Simulation summary

Q: What does PBEsol give for CeAgGe (space group P63mc, hexagonal)?
A: The energy of formation is -0.49 eV per atom.

Task: estimate the MACE-MPA-0 (machine-learned potential) result for Co8FeAg (space group P2/c, monoclinic) (2 + 2 superlattice).
Answer: energy of formation 0.16 eV per atom

Task: estimate the LDA result for LaYIr2Zn (space group Pmmm) (1 + 1 superlattice) (remark: doubtful: it includes the strain energy of another functional's geometry).
Answer: energy of formation -0.67 eV per atom

Task: estimate the PBEsol result for Sb3TeS (space group P2/c, monoclinic) (2 + 2 superlattice).
Answer: energy of formation -0.07 eV per atom

Task: estimate the r2SCAN result for ordered Ba0.5Sr0.5Ni3 (space group R-3m, rhombohedral) (1 + 1 superlattice) (remark: doubtful: it includes the strain energy of another functional's geometry).
Answer: energy of formation 0.00 eV per atom

Q: What does vdW-DF2 give for alpha-CuGaO2 (remark: doubtful: it includes the strain energy of another functional's geometry)?
A: The energy of formation is -1.47 eV per atom.

Q: What does rMS-RPBEl give for RbZnAs (space group P63/mmc, hexagonal)?
A: The energy of formation is -0.41 eV per atom.

Task: estimate the LAK result for MgTiIrZn (space group F-43m) (remark: doubtful: it includes the strain energy of another functional's geometry).
Answer: energy of formation -0.54 eV per atom

Q: What does r2SCAN give for ordered Zn0.5Cd0.5TiO3 (space group R3, rhombohedral) (2 + 2 superlattice)?
A: The energy of formation is -2.59 eV per atom.

Task: estimate the TPSS result for PdAgAuSe (space group C2/m, monoclinic) (2 + 2 superlattice) (remark: doubtful: it includes the strain energy of another functional's geometry).
Answer: energy of formation 0.00 eV per atom

Task: estimate the PBEsol result for InGaBiAs (space group Pmm2, orthorhombic) (3 + 3 superlattice).
Answer: energy of formation -0.04 eV per atom

Task: estimate the PET-OMAD-S (machine-learned potential) result for Y4Zn2MgAl (space group P4/mmm, tetragonal) (2 + 2 superlattice).
Answer: energy of formation -0.32 eV per atom

Task: estimate the HSE06 result for MoNi3Pd4 (space group P-4m2) (remark: doubtful: it includes the strain energy of another functional's geometry).
Answer: energy of formation 0.09 eV per atom

In experiments on Pt2Si (I4/mmm), the formation enthalpy is -213.4 kJ/mol.
Task: estimate the HSE06 result for Pt2Si (space group I4/mmm) (remark: doubtful: it includes the strain energy of another functional's geometry).
Answer: energy of formation -0.86 eV per atom

In experiments on CaO (Fm-3m), the formation enthalpy is -635.5 kJ/mol (cubic, 293 K).
Q: What does RPA@r2SCAN give for rock-salt CaO (space group Fm-3m)?
A: The energy of formation is -3.23 eV per atom.

Task: estimate the HSE06 result for Ba2ZrPbO6 (space group C2/m, monoclinic).
Answer: energy of formation -2.62 eV per atom

Q: What does HSE06 give for Cu3Ag3In2 (space group R-3m, rhombohedral) (1 + 1 superlattice) (remark: doubtful: it includes the strain energy of another functional's geometry)?
A: The energy of formation is 0.01 eV per atom.

Task: estimate the r2SCAN result for La2PdPtGa2N2 (space group P-4m2, tetragonal) (1 + 1 superlattice).
Answer: energy of formation -1.14 eV per atom

Q: What does LDA give for CdPbAs2 (space group I-42d, tetragonal) (remark: doubtful: it includes the strain energy of another functional's geometry)?
A: The energy of formation is 0.08 eV per atom.

Task: estimate the PBEsol result for FeCoGaGe (space group P4/mmm, tetragonal) (2 + 2 superlattice).
Answer: energy of formation -0.19 eV per atom

Task: estimate the LDA result for HfSeTe (space group P-3m1, trigonal) (remark: doubtful: it includes the strain energy of another functional's geometry).
Answer: energy of formation -1.05 eV per atom

Task: estimate the LDA result for LaZnAlGaGe (space group P4mm, tetragonal) (1 + 1 superlattice) (remark: doubtful: it includes the strain energy of another functional's geometry).
Answer: energy of formation -0.48 eV per atom

Task: estimate the r2SCAN result for CdSSe2 (space group C2/m, monoclinic).
Answer: energy of formation -0.09 eV per atom

Measurements on PbSe (Fm-3m) find a formation enthalpy of -99.26 kJ/mol (powder, oxide-melt solution calorimetry).
Q: What does PBEsol give for rock-salt PbSe (space group Fm-3m, cubic)?
A: The energy of formation is -0.54 eV per atom.